First-principles data

Compound  Space group  System  Functional  Remark  Result  measured
Ge-alloyed polar Pca2₁ Hf0.5Zr0.5O2 with Ge on 6.25% of cation sites  -  (001) growth plane, +2% biaxial strain, disorder represented by a single quasi-random Hf15Zr15Ge2O64 supercell  DFT-PBEsol  not checked against measurements  unit-cell edge length a 5.372 Å; unit-cell parameter b 5.115 Å; lattice constant c 4.988 Å  -
Y,Gd-codoped polar orthorhombic (Pca2_1) ZrO2 with Y on 6.25% and Gd on 6.25% of the cation sites and compensating vacancies on 3.12% of the O sites  -  unstressed, disorder represented by a single Zr28Y2Gd2O62 quasirandom cell  DFT (LDA)  not checked against measurements; a more distorted form of the stress-free polar phase is lower  unit-cell edge length a 5.222 Å; unit-cell parameter b 5.060 Å; lattice constant c 5.109 Å  -
layered-hexagonal Al0.83Sc0.17N (constrained flat) with O at a 12.5% anion-site fraction and cation vacancies at a 4.17% cation-site fraction for charge balance  -  unstressed, disorder represented by a single Al38Sc8N42O6 quasirandom cell  DFT (LDA)  not checked against measurements  unit-cell edge length a 3.345 Å; lattice constant c 4.148 Å  -
layered hexagonal (held flat) GaN with Sc on 33.3% of the cation sites  -  clamped to the wurtzite phase's (0001) plane at -3% biaxial strain, one quasi-random Ga32Sc16N48 cell  DFT (LDA)  not checked against measurements  unit-cell edge length a 3.172 Å; lattice constant c 5.584 Å  -
Heusler AlNbRu2  -  -  DFT-PBEsol  it has a gap in HSE06, so may be no metal  lattice parameter along the a axis 6.1248 Å  a = 6.15 Å (295 K, powder X-ray diffraction)
rock salt Zn0.67Mg0.33O with Ga on 12.5% of the cation sites and compensating vacancies on 6.25% of the cation sites  -  stress-free, one quasi-random Zn23Mg16Ga6O48 cell  DFT-r2SCAN  not checked against measurements  unit-cell edge length a 4.229 Å  -
wz-BeO with a cation-site Zn concentration of 50%  -  unstressed, disorder represented by a single Be24Zn24O48 quasirandom cell  DFT (LDA)  not checked against measurements  unit-cell edge length a 2.934 Å; lattice constant c 4.724 Å  -
Si-alloyed polar Pca2₁ HfO2 with Si on 6.25% of cation sites  -  unstressed, disorder represented by a single Hf30Si2O64 quasirandom cell  DFT-HSE06  not checked against measurements  unit-cell edge length a 5.305 Å; unit-cell parameter b 4.997 Å; lattice constant c 5.038 Å  -
polar orthorhombic (Pca21) HfO2 with Sn on 3.12% of the cation sites  -  stress-free, one quasi-random Hf31SnO64 cell  DFT-HSE06  not checked against measurements  unit-cell edge length a 5.250 Å; unit-cell parameter b 5.032 Å; lattice constant c 5.063 Å  -
AlN in the NaCl (B1) structure containing 8.33% ytterbium on the metal sites  -  unstressed, disorder represented by a single Al44Yb4N48 quasirandom cell  DFT-PBEsol  not checked against measurements  unit-cell edge length a 4.127 Å  -
NaCl-type AlN with 33.3% Mg and 16.7% Ta substitution on the cation sublattice  -  unstressed, disorder represented by a single Al24Mg16Ta8N48 quasirandom cell  DFT (LDA)  not checked against measurements  unit-cell edge length a 4.181 Å  -
bismuth-doped TiO2 anatase (2 Bi in place of titanium and 1 vacant oxygen site in 8 formula units)  -  space group P-1, lowest-energy configuration sampled, fully relaxed at zero pressure, a ≤ b in the parent anatase frame  r²SCAN+rVV10  not checked against measurements; the anatase cell is probably only metastable  unit-cell edge length a 3.739 Å; b lattice parameter 3.880 Å; lattice parameter c 10.418 Å; volume per formula unit 37.65 Å³; maximum deviation of the cell angles from 90° 4.7 °  -
wz-GaN with a cation-site Lu concentration of 16.7%  -  unstressed, disorder represented by a single Ga40Lu8N48 quasirandom cell  DFT (LDA)  not checked against measurements  unit-cell edge length a 3.238 Å; lattice constant c 5.190 Å  -
rock salt Ga0.75Sc0.25N with Al on 8.33% of the cation sites  -  stress-free, one quasi-random Ga32Sc12Al4N48 cell  DFT-PBEsol  -  unit-cell edge length a 4.279 Å  -
polar orthorhombic (Pca21) HfO2 with uncompensated vacancies on 1.56% of the O sites  -  (001) film at -2% biaxial strain, Hf32O63 cell  DFT-PBEsol  not checked against measurements  unit-cell edge length a 5.122 Å; unit-cell parameter b 4.916 Å; lattice constant c 5.103 Å  -
Lu5Si3C  P63/mcm  -  DFT-r2SCAN  -  lattice parameter along the a axis 8.192 Å; lattice parameter c 6.204 Å  -